Crystal, Symmetry, measured, Functional, Shear elastic modulus [GPa], Young's modulus of elasticity [GPa]
intermetallic YRhIn, "P6̄2m, hexagonal", -, r²SCAN, 33, 89
ErNi₄Ge (erbium nickel germanide), "Cmmm, orthorhombic", -, r²SCAN, 75, 196
MoCsO₂F₃, "Imma, orthorhombic", -, r2SCAN+rVV10, 11, 29
Zr₅BBi₃, "P6₃/mcm, hexagonal", -, r²SCAN, 63, 159
Li₂GeN₂, "I4̄2d, tetragonal", -, r²SCAN, 61, 155
Hg₄SeS₃, "C2, monoclinic", -, r²SCAN, 11, 27
NdMn₄Si₂ (neodymium manganese silicide), "Cmmm, orthorhombic", -, r²SCAN, 70, 164
intermetallic Tb₂NiBi₄, "P4̄m2, tetragonal", -, r2SCAN+rVV10, 32, 84
V₄Mo₂O₁₃ (vanadium molybdenum oxide), "P1, triclinic", -, r2SCAN+U, 49, 119
Co₅Al₄Si (cobalt aluminum silicide), "P4/mmm, tetragonal", -, r²SCAN, 118, 295
ZnTiNb₂O₈ (zinc titanium niobium oxide), "P2, monoclinic", -, r²SCAN, 63, 169
intermetallic Ti₄Nb₃Mo₂, "P1̄, triclinic", -, r²SCAN, 48, 130
Ba₃Ta₂S₇ (barium tantalum sulfide), "I4/mmm, tetragonal", -, r²SCAN, 39, 101
ZnHfO₃ (zinc hafnium oxide), "R3̄, rhombohedral", -, r²SCAN, 43, 119
Cd₅Te₄Se, "I4̄, tetragonal", -, r2SCAN+rVV10, 14, 37
La3Pt2, R-3, -, r²SCAN, 12, 35
B20 FeSi, -, "shear modulus 116.5 GPa (ultrasonic interferometry with synchrotron X-rays), Young's modulus 310 GPa", r²SCAN, 135, 329
Pr3Ni6Si2, Im-3m, -, r²SCAN, 57, 146
Ta₁₁VN₁₂ (tantalum vanadium nitride), "R32, rhombohedral", -, r²SCAN, 255, 618
Cd2AsCl2, P21/c, -, r2SCAN+rVV10, 15, 40
intermetallic Ta₂MnFe₃, "P6₃/mmc, hexagonal", -, r²SCAN, 103, 260
AcGe2, I41/amd, -, r²SCAN, 20, 55
Y₃As₂Te, "P3̄m1, trigonal", -, r2SCAN+rVV10, 52, 127
W₃Sn₄FeCu₂₄S₃₂, "I4̄2m, tetragonal", -, r²SCAN, 26, 71
beta-AuTi₃, "Pm3̄n, cubic", -, r²SCAN, 77, 196
intermetallic TiV₂, "I4/mmm, tetragonal", -, r²SCAN, 53, 138
CuTaS₃ (copper tantalum sulfide), "Pnma, orthorhombic", -, r2SCAN+rVV10, 29, 74
Ti3CrCo2, P-3m1, -, r2SCAN+rVV10, 62, 158
Sr₂PtGe (strontium platinum germanide), "P2₁/m, monoclinic", -, r2SCAN+rVV10, 18, 49
Zn₇CdP₈Se₈S₁₆, "C2, monoclinic", -, r2SCAN+D4, 17, 42
intermetallic TcPd₂, "Immm, orthorhombic", -, r²SCAN, 95, 244
Sc₃SnN₂ (scandium tin nitride), "P6₃/mmc, hexagonal", -, r2SCAN+rVV10, 102, 247